Computed values

formula; theory; remark; ⟨v_F⟩ [10⁵ m/s]; highest spin moment of any atom [μ_B]; experimental value
PdCrO2 delafossite; DFT-LDA; not the ground state; 2.048; 2.565; ordered moment 2.2 μB (delafossite, single crystal, for Cr, 2 K, single-crystal neutron diffraction)